Within DFT (r2SCAN), the (110) face of AlRuCo₂ (space group No. 225) is found to have an E_surf of 2.39 J/m^2.
SnAg₂Te₂Se (space group No. 36) was studied in DFT (r2SCAN), where its aa component of the lattice thermal conductivity tensor at 300 K (BTE with r2SCAN force constants) equals 0.61 W/m-K, its BTE-calculated b-direction phonon thermal conductivity κph at 300 K in r2SCAN equals 0.60 W/m-K, its lattice thermal conductivity along [001] at 300 K obtained by solving the BTE with r2SCAN force constants equals 0.69 W/m-K, its phonon mean-free-path at a normalised accumulated thermal conductivity of 0.5 at 300 K (Peierls–Boltzmann equation, r²SCAN) equals 36.1 nm, its isotopically pure average lattice thermal conductivity at 300 K (r2SCAN, BTE) equals 0.64 W/m-K and its 4ph scattering rate Γ_4ph normalised by the total rate for heat-carrying modes at 300 K (BTE with r2SCAN force constants) equals 31.8 %.
ZnAs (space group No. 61) was studied in DFT (r2SCAN), where its aa component of the lattice thermal conductivity tensor at 300 K (BTE with r2SCAN force constants) equals 2.87 W/m-K, its BTE-calculated b-direction phonon thermal conductivity κph at 300 K in r2SCAN equals 3.56 W/m-K, its lattice thermal conductivity along [001] at 300 K obtained by solving the BTE with r2SCAN force constants equals 3.47 W/m-K, its phonon mean-free-path at a normalised accumulated thermal conductivity of 0.5 at 300 K (Peierls–Boltzmann equation, r²SCAN) equals 88.0 nm, its isotopically pure average lattice thermal conductivity at 300 K (r2SCAN, BTE) equals 3.32 W/m-K and its 4ph scattering rate Γ_4ph normalised by the total rate for heat-carrying modes at 300 K (BTE with r2SCAN force constants) equals 8.3 %. Measurements on it find a thermal conductivity of 2 W/(m K) (295 K, total conductivity measured at 2-400 K).
Within DFT (r2SCAN), BaSiP₂ (space group No. 15) is found to have a modulus of rigidity of 34 GPa and a Young modulus of 84 GPa.
Within Boltzmann equation in r2SCAN, with O's mass set to 64, SrGaAsO (space group P63mc) (temperature: 300, mass of: O, mass: 64.0) is found to have an off-diagonal share of the phonon thermal conductivity at 300 K from r2SCAN Boltzmann transport with one atomic species assigned a different mass of 0.84 %, a r2SCAN BTE 4ph share of heat-carrying phonon scattering at T = 300 K with mass substitution on one element of 7.9 %, a Λ50 at 300 K (phonon BTE, r2SCAN, mass of one element changed) of 24.4 nm, a lattice thermal conductivity along the a axis at 300 K from the Boltzmann transport equation in r2SCAN with the atomic mass of one element changed of 9.30 W/m-K, a r2SCAN lattice thermal conductivity κ_lat in the b direction at 300 K from the Boltzmann transport equation with one element's mass altered of 9.30 W/m-K and a phonon thermal conductivity in the c direction at 300 K from the BTE with r2SCAN force constants and one element assigned a different mass of 4.15 W/m-K.
Li4InSbO6 (space group C2) was studied in DD-RSH-CAM with spin-orbit coupling, where its computed bandgap difference (lowest direct − fundamental, DD-RSH-CAM) equals 0.19 eV.
SnCu₂BaS₄ (space group No. 152) was studied in DFT (r2SCAN), where its volumetric mass density equals 4.58 g cm⁻³, its energy relative to the most stable decomposition products equals -14 meV atom⁻¹ and its atomization energy per atom equals 4.08 eV/atom. Measurements on SnCu2BaS4 (trigonal, P31) find a density of 4.616 g/cm³ (X-ray density from lattice parameters).
Ir₂DySi₂ (space group No. 129) was studied in r2SCAN with the coupling to phonons, where its electronic specific heat coefficient γ calculated with r2SCAN equals 7.98 mJ/(mol K²).
Within DFT (r2SCAN), NbSr₅N₅ (space group No. 57) is found to have an aa component of the lattice thermal conductivity tensor at 300 K (BTE with r2SCAN force constants) of 2.32 W/m-K, a BTE-calculated b-direction phonon thermal conductivity κph at 300 K in r2SCAN of 2.46 W/m-K, a lattice thermal conductivity along [001] at 300 K obtained by solving the BTE with r2SCAN force constants of 2.99 W/m-K, a phonon mean-free-path at a normalised accumulated thermal conductivity of 0.5 at 300 K (Peierls–Boltzmann equation, r²SCAN) of 29.0 nm, an isotopically pure average lattice thermal conductivity at 300 K (r2SCAN, BTE) of 2.61 W/m-K and a 4ph scattering rate Γ_4ph normalised by the total rate for heat-carrying modes at 300 K (BTE with r2SCAN force constants) of 5.8 %.
Within HSE06, of the electrons alone, at long wavelengths, NbLaNaKO₅ (space group No. 129) is found to have an optical birefringence of 0.055 and an index of refraction (n) of 1.794.
Ti₂SiN (space group No. 194) was studied in phonons alone in r2SCAN, at 300 K, where its r2SCAN electron mean free path at 300 K, including any spin-orbit correction equals 10.4 nm and its resistivity due to electron-phonon scattering at 300 K equals 13.00 μΩ-cm.
Zr₆C₅ (space group No. 12) was studied in DFT (r2SCAN), where its imaginary part of the interband dielectric function averaged over 800–2500 nm equals 17.9, its spectrally averaged (700–1350 nm) volume-normalised absorption of a small nanosphere in water equals 7.1 μm² per μm³ and its spectrally averaged (400–700 nm) volume-normalised absorption of a small nanosphere in water equals 14.3 μm² per μm³.
Within DFT (r2SCAN), CaMgAl (space group Cmcm) is found to have a heat of formation of -0.21 eV/atom.
The (101) surface of HfIrGe (space group Pnma) was studied in DFT (r2SCAN), where its E_vac − EF equals 3.98 eV.
Within r2SCAN+rVV10, BaPdS2 (space group Cmcm) is found to have a modulus of rigidity of 22 GPa and a Young modulus of 58 GPa.
The (0001) face of Ir₄MgTm₃ (space group No. 166) was studied in DFT (r2SCAN), where its E_surf equals 2.01 J/m^2.